{"compound": "hexagonal boron nitride", "system": "(0001) in-plane biaxial strain of +2.4%, no out-of-plane cell relaxation", "method": "rev-vdW-DF2", "E_strain [meV atom⁻¹]": 32.28, "mean biaxial stress (tension positive) [GPa]": 23.14}
{"compound": "tetragonal ordered Ca₀.₅Sr₀.₅O₂", "space_group": "I422", "system": "uniaxial ε_[001] = +3%, ε⊥ = 0", "method": "vdW-DF2", "calculated E_gap [eV]": 2.21}
{"compound": "rhombohedral dichromium triselenide", "space_group": "R3̄", "system": "with the lattice vectors of Cr₂S₃", "method": "LDA", "magnetization M [μ_B/atom]": 0.17}
{"compound": "TaNbO5", "space_group": "Pm", "system": "-1% biaxial strain in the (010) plane", "method": "PBE", "a-axis lattice constant [Å]": 3.828, "lattice constant b [Å]": 3.888, "c lattice constant [Å]": 6.771, "ρ_calc [g/cm^3]": 6.061, "mean NN distance [Å]": 1.928, "shortest Nb–neighbor distance in the first coordination shell [Å]": 1.866}
{"compound": "trigonal ordered Cd₀.₅Zn₀.₅S₀.₇₅Se₀.₂₅", "space_group": "P3m1", "system": "ε_biax = +3% in the (0001) plane", "method": "HSE06@PBE", "calculated E_gap [eV]": 1.81}
{"compound": "rhombohedral Rb₂TeCl₃I₃", "space_group": "R3m", "method": "PBE0@PBE", "calculated minimum direct energy gap [eV]": 3.474}
{"compound": "rhombohedral intermetallic Pb₂Pd₃Ga", "space_group": "R3̄m", "method": "AM05", "density of states within about 0.2 eV of the Fermi energy [states/eV per atom]": 0.576}
{"compound": "Ga5AlPAs5", "space_group": "P3m1", "method": "HSE06@PBE", "calculated E_gap [eV]": 1.21}
{"compound": "tetragonal tin hydride SnH", "space_group": "P4₂/mmc", "method": "revPBE", "density of states within about 0.2 eV of the Fermi energy [states/eV per atom]": 0.316, "mean carrier speed at the Fermi energy [10⁵ m/s]": 10.35}
{"compound": "rhombohedral hafnium niobium tungsten carbide HfNb₃WC₅", "space_group": "R3m", "method": "PBE", "density of states within about 0.2 eV of the Fermi energy [states/eV per atom]": 0.307}
{"compound": "rhombohedral indium sesquioxide", "space_group": "R3m", "method": "CHGNet 0.3.0 (machine-learned potential)", "mean atomic volume [Å³ per atom]": 14.1, "experiment": "In2O3 (R-3c): volume 12.61 Å³/atom (diffraction)"}
{"compound": "cubic cesium chromium oxide CsCr₂O₆", "space_group": "Fd3̄m", "system": "with the lattice vectors of CsMo₂O₆", "method": "LDA", "calculated E_gap [eV]": 0.00}
{"compound": "wurtzite magnesium telluride", "system": "ε_biax = +1.5% in the (101̄0) plane", "method": "GW (G0W0@PBEsol)", "calculated E_gap [eV]": 3.35, "experiment": "unstrained MgTe (β, wurtzite, P63mc): band gap 3.49 eV (direct)"}
{"compound": "hexagonal lithium strontium phosphide LiSrP", "space_group": "P6̄2m", "system": "with the lattice vectors of LiBaP", "method": "PBEsol", "static k value": 24.1}
{"compound": "monoclinic ordered Sn₀.₈₇₅Ge₀.₁₂₅O", "space_group": "Cm", "method": "rSCAN", "remark": "doubtful: it includes the strain energy of another functional's geometry", "formation energy per atom [eV atom⁻¹]": -1.25}
{"compound": "tetragonal sodium thulium oxide NaTmO₂", "space_group": "I4₁/amd", "system": "ε_biax = +3% in the (001) plane", "method": "PBE", "out-of-plane strain normal to (001) [%]": -2.841}
{"compound": "monoclinic ordered Sn₀.₅Ge₀.₅Bi₂Te₄", "space_group": "C2/m", "method": "rev-vdW-DF2", "formation energy per atom [eV atom⁻¹]": -0.22}
{"compound": "MoRu2Al", "space_group": "Fm-3m", "method": "LDA", "calculated E_gap [eV]": 0.00}
{"compound": "ScGaAl6N8", "space_group": "C2/m", "system": "-0.75% biaxial strain in the (100) plane", "method": "PET-OMat-S (machine-learned potential)", "E_strain [meV atom⁻¹]": 1.237, "mean biaxial stress (tension positive) [GPa]": -3.054}
{"compound": "zinc-blende indium(III) antimonide", "space_group": "F4̄3m", "system": "-1% uniaxial deformation along [001]", "method": "optB88-vdW", "calculated E_gap [eV]": 0.00, "experiment": "unstrained InSb (sphalerite, F-43m): band gap 0.17 eV (300 K, direct)"}
{"compound": "monoclinic ordered In₀.₅Ga₁.₅O₃", "space_group": "Cm", "system": "ε_biax = +1.5% in the (001) plane", "method": "PET-OMAD-S+D3(BJ) (machine-learned potential)", "E_strain [meV atom⁻¹]": 4.397, "mean biaxial stress (tension positive) [GPa]": 4.083}
{"compound": "BaSrTi2O6", "space_group": "P4mm", "system": "+0.8% biaxial strain in the (001) plane", "method": "LDA+SOC", "calculated minimum direct energy gap [eV]": 1.797, "experiment": "BaSrTi2O6 (alloy, Pm-3m): smallest direct gap 3.96 eV (film, optical transmittance)"}
{"compound": "Ga2PAs", "space_group": "P3m1", "system": "at 4.5 GPa", "method": "PBEsol", "remark": "without LO-TO splitting", "maximum zone-center phonon frequency (no LO-TO splitting) [cm⁻¹]": 374}
{"compound": "trigonal PbSiCSn", "space_group": "P3m1", "method": "rev-vdW-DF2", "density of states within about 0.4 eV of the Fermi energy [states/eV per atom]": 0.355}
{"compound": "wurtzite gallium(III) nitride", "space_group": "P6₃mc", "system": "ε_biax = -2% in the (0001) plane", "method": "GFN1-xTB (tight binding)", "mean atomic volume [Å³ per atom]": 12.6, "experiment": "unstrained GaN (P63mc): volume 11.52 Å³/atom (diffraction)"}
{"compound": "tetragonal copper tin oxide CuSnO₂", "space_group": "P4mm", "method": "PBE+D3(BJ)", "formation energy per atom [eV atom⁻¹]": -0.82}
{"compound": "tetragonal intermetallic TiTaRuAl", "space_group": "P4mm", "method": "PBE", "product of resistivity and electron mean free path in the ab plane [10⁻¹⁶ Ω m²]": 7.256, "ρλ product along [001] [10⁻¹⁶ Ω m²]": 21.08}
{"compound": "rhombohedral Hg₂PCl", "space_group": "R3m", "method": "PBE", "mean atomic volume [Å³ per atom]": 30.2}
{"compound": "monoclinic ordered Pb₂ZnSe₀.₅Te₂.₅", "space_group": "Pm", "system": "-0.5% uniaxial deformation along [100]", "method": "PBE", "a-axis lattice constant [Å]": 7.740, "lattice constant b [Å]": 4.463, "c lattice constant [Å]": 12.35, "ρ_calc [g/cm^3]": 6.719, "mean NN distance [Å]": 2.847, "shortest Se–neighbor distance in the first coordination shell [Å]": 2.933}
{"compound": "trigonal lead hafnium zirconium oxide Pb₃HfZr₂O₉", "space_group": "P3m1", "method": "PBEsol", "electron effective mass m* [m_e]": 0.35}
{"compound": "hexagonal SbVS₄", "space_group": "P6₃/mmc", "system": "ferromagnetic order", "method": "vdW-DF-cx", "calculated E_gap [eV]": 0.00}
{"compound": "TiVRe", "space_group": "Imma", "method": "PET-OMAD-S (machine-learned potential)", "bulk modulus B0 [GPa]": 197}